{"compound": "ordered Cd₂PdGa₀.₅Al₀.₅", "space_group": "P6̄m2", "method": "PBEsol", "ρ(300 K) [μΩ·cm]": 8.2}
{"compound": "GeSi7C8", "space_group": "P-4m2", "method": "r2SCAN", "remark": "doubtful", "m_e* [m_e]": 0.32}
{"compound": "ordered AgIn₀.₅Al₀.₅SSe", "space_group": "P1", "method": "r2SCAN", "m_e* [m_e]": 0.16}
{"compound": "ordered Hf₀.₅Zr₀.₅Mo₂", "space_group": "F4̄3m", "method": "WC", "average volume per atom [Å3/atom]": 17.7}
{"compound": "Mg₆GeO₈", "space_group": "Fm3̄m", "method": "mBJ", "hole effective mass m_h* harmonically averaged over directions [m_e]": 1.460}
{"compound": "GaIn₄As₃Bi₂", "space_group": "R3m", "method": "PBEsol", "minimum optical phonon frequency ω_min at the Γ point (imaginary modes negative) [cm^-1]": 19.79}
{"compound": "B2 PdCu", "space_group": "Pm3̄m", "method": "MACE-MPA-0 (machine-learned potential)", "formation energy per atom [eV per atom]": -0.13, "experiment": "formation enthalpy = -25.3 kJ/mol, or -0.131 eV/atom"}
{"compound": "Ba₂BiSbO₆", "space_group": "R3̄", "system": "(0001) plane strained biaxially by +2%, remaining dimensions unchanged", "method": "optB88-vdW", "calculated electronic band gap [eV]": 1.87}
{"compound": "AlZn₃", "space_group": "R3̄m", "system": "(0001) plane strained biaxially by +3%, remaining dimensions unchanged", "method": "r2SCAN", "D(E) averaged from about 0.2 eV below to about 0.2 eV above E_F [states/eV per atom]": 0.279, "mean Fermi speed [10⁵ m/s]": 14.38, "average in-plane stress (σ_xx + σ_yy)/2 (tensile > 0) [GPa]": 4.760}
{"compound": "TiSnSe₄", "space_group": "C2/m", "system": "ε_biax = +1.2% in the (100) plane", "method": "LDA", "calculated electronic band gap [eV]": 0.00}
{"compound": "HfTiN₂S", "space_group": "I4mm", "method": "PET-OMAD-S (machine-learned potential)", "average volume per atom [Å3/atom]": 18.0}
{"compound": "BaLa₂O₂", "space_group": "I4/mmm", "system": "constrained to the BaY₂O₂ lattice", "method": "HSE06", "D(E) averaged from about 0.2 eV below to about 0.2 eV above E_F [states/eV per atom]": 0.646}